Simulation summary

Q: What does r2SCAN+rVV10 give for VHfS$_2$Se$_2$ (space group C2/m)?
A: The cell volume per atom is 21.4 Å³/atom.

Q: What does optB88-vdW give for ZrNiGa (space group P-62m)?
A: The cell volume per atom is 15.8 Å³/atom.

Task: estimate the LDA result for ordered Mg$_{0.75}$Cd$_{0.25}$F$_2$ (space group Cmmm) ((100) in-plane biaxial strain of -1.5%).
Answer: cell volume per atom 11.5 Å³/atom

Task: estimate the optB88-vdW result for HgInTeI (space group P3m1) ((0001) in-plane biaxial strain of +0.8%).
Answer: cell volume per atom 37.6 Å³/atom

Q: What does MEAM (force field) give for CrFe$_2$Ni$_5$ (space group I4/mmm) ((001) in-plane biaxial strain of -1%)?
A: The cell volume per atom is 11.2 Å³/atom.

Task: estimate the rSCAN result for YCoZn4 (space group F-43m) (at 2.5 GPa).
Answer: cell volume per atom 14.9 Å³/atom

Task: estimate the PET-OMAD-S (machine-learned potential) result for CSi7 (space group P-4m2).
Answer: cell volume per atom 17.2 Å³/atom

Task: estimate the MEAM (force field) result for Pd$_7$Al (space group I4/mmm) ((001) in-plane biaxial strain of +0.8%).
Answer: cell volume per atom 14.4 Å³/atom

Q: What does PBEsol give for TaAu$_3$ (space group Pmmn)?
A: The cell volume per atom is 16.9 Å³/atom.

Task: estimate the r2SCAN+D3(BJ) result for CO2 (space group P42/mnm) (at 1 GPa).
Answer: cell volume per atom 12.9 Å³/atom
Experimentally, CO2 (Pa-3) at ambient pressure has a volume of 14.82 Å³/atom (150 K, diffraction).

Task: estimate the PET-OMAD-S (machine-learned potential) result for YFeGa (space group P4/nmm) (+2% biaxial strain in the (110) plane).
Answer: cell volume per atom 18.9 Å³/atom

Task: estimate the MACE-MPA-0 (machine-learned potential) result for MnPd5Ni6 (space group Pmm2).
Answer: cell volume per atom 13.2 Å³/atom